We ran PBE0 on CsCrP2Se7 (C2) and found that its calculated E_gap is 2.86 eV.
When layered perovskite Sr2RuO4 (uniaxial [100] strain of +1%) is calculated with GGA-PBE, the cell volume per atom is 14.0 Å3/atom. In experiments on unstrained Sr2RuO4 (I4/mmm), the volume is 13.64 Å³/atom (diffraction).
We ran GGA-PBEsol on ordered LiTa0.5Nb0.5O3 (C2/m) and found that its min. Nb–1NN distance is 1.945 angstrom and its largest Nb–ligand distance in the first coordination shell is 2.037 angstrom.
When ordered Ge0.75Si0.25 (C2/m) (uniaxial [001] strain of +1%) is calculated with MACE-MPA-0 (machine-learned potential), the ΔE vs. the undeformed cell is 0.811 meV atom⁻¹ and the σ_uniaxial (tensile > 0) is 1.154 GPa.